PET-OMat-S (machine-learned potential) gives PbCdSnTe3 [Cm] (+1.5% uniaxial strain along [100]) a cell volume per atom of 33 A^3/atom. DFT-PBE predicts that ZrPtSb2Cl2 [P2/m] has a cell volume per atom of 26 A^3/atom. DFT-PBE predicts that cubic perovskite strontium zirconate has a cell volume per atom of 15 A^3/atom. Experimentally, SrZrO3 (Pnma) has a volume of 13.79 Å³/atom (diffraction). r²SCAN+D3(BJ) gives MgGeP<sub>2</sub> (magnesium germanium phosphide) [R-3m, rhombohedral] a cell volume per atom of 17 A^3/atom. r²SCAN+rVV10 predicts that ordered In<sub>0.5</sub>Ga<sub>0.5</sub>As<sub>0.5</sub>Sb<sub>0.5</sub> [R3m, rhombohedral] (+1.5% uniaxial strain along [11-20]) has a cell volume per atom of 28 A^3/atom. DFT-PBEsol gives cubic perovskite SrNbO3 [Pm-3m] (+0.8% uniaxial strain along [111]) a cell volume per atom of 13 A^3/atom. Experiment gives unstrained SrNbO3 (Pnma) a volume of 13.07 Å³/atom (diffraction). DFT-r2SCAN predicts that In2Ge2O7 [Fd-3m] (-0.5% biaxial strain in the (110) plane) has a cell volume per atom of 10 A^3/atom. When unstrained In2Ge2O7 (C2/m) is measured, the volume is 12.54 Å³/atom (diffraction). PET-MAD-S 1.6+D3(BJ) (machine-learned potential) gives CdZnAsI [P3m1, trigonal] a cell volume per atom of 29 A^3/atom. rev-vdW-DF2 gives Sn<sub>2</sub>C<sub>3</sub> [R3m, rhombohedral] a cell volume per atom of 14 A^3/atom. GFN1-xTB (tight binding) gives SiGe [P3m1] a cell volume per atom of 23 A^3/atom. DFT-PBEsol predicts that CrN (chromium nitride) [P6<sub>3</sub>/mmc, hexagonal] has a cell volume per atom of 8 A^3/atom. In experiments on CrN (Fm-3m), the volume is 8.92 Å³/atom (diffraction). DFT-PBE predicts that ZnSiCl6 [R-3] has a cell volume per atom of 21 A^3/atom. CHGNet 0.3.0 (machine-learned potential) predicts that C15 YFe2 [Fd-3m] (-4.5% biaxial strain in the (111) plane) has a cell volume per atom of 15 A^3/atom. MACE-MPA-0 (machine-learned potential) predicts that tetragonal calcium titanate perovskite has a cell volume per atom of 12 A^3/atom. Experimentally, it has a volume of 11.76 Å³/atom (298 K, diffraction). rigid-ion Morse (force field) predicts that inverse spinel magnesium orthostannate [Imma, orthorhombic] has a cell volume per atom of 12 A^3/atom. DFT (LDA) gives rutile nickel fluoride (+3% biaxial strain in the (001) plane) (remark: doubtful) a cell volume per atom of 10 A^3/atom. Experimentally, unstrained NiF2 (P42/mnm) has a volume of 11.12 Å³/atom (diffraction).